BiAsO4 (P21/c): calculated and measured properties

Volume
- calculated, r²SCAN+rVV10: 13.27 Å³/atom
- calculated, SevenNet-0 (machine-learned potential): 14.05 Å³/atom
- calculated, r2SCAN: 13.49 Å³/atom
- calculated, PBE+D4: 13.79 Å³/atom
- calculated, HSE06: 13.68 Å³/atom
- calculated, PBEsol: 13.38 Å³/atom
- expt.: 13.35 Å³/atom (diffraction)

Density
- calculated, HSE06: 7.04 g/cm³
- calculated, r²SCAN+rVV10: 7.26 g/cm³
- calculated, r2SCAN: 7.14 g/cm³
- calculated, PBEsol: 7.157 g/cm³
- expt.: 7.14 g/cm³ (monoclinic, 298 K)
- expt.: 6.86 g/cm³ (rooseveltite, monazite type)